First-principles data

crystal	space group	case	functional	remark	volume [Å³/atom]	expt.
HfRb2Cl2I4	#12	-	r2SCAN+D3(BJ)	-	37.1	-
BaAu2O4	I41/a	-	BEEF-vdW	-	16.1	volume 15.14 Å³/atom (diffraction)
B19 RhMo	-	-	r2SCAN+D3(BJ)-ATM	-	14.4	-
CuSnAsTe	R3m	-	PET-OMAD-S (machine-learned potential)	-	26.8	-
CsSrH2F	P4/mmm	+2% biaxial strain in the (001) plane	CHGNet 0.3.0 (machine-learned potential)	-	24.1	-
In6N3S2O	C2/m	-	HSE12s+SOC	-	15.8	-
CdMg3Rb2Cs2P4	#42	-	GGA-PBEsol	-	27.4	-
IrRuSrSe6	#149	-	r²SCAN	-	23.4	-
Ga2AuBaSi	#107	-	GGA-PBEsol	-	21.3	-
Si3Ge2Sn	#156	ε_[0001] = -0.8%, uniaxial	PET-OMat-S (machine-learned potential)	-	23.7	-
NbCrSr2O6	#12	ε_[010] = +2%, uniaxial	GGA-PBEsol	not the ground state	12.1	-
Au2Rb5CsBr4	#12	-	MACE-MPA-0 (machine-learned potential)	-	43.3	-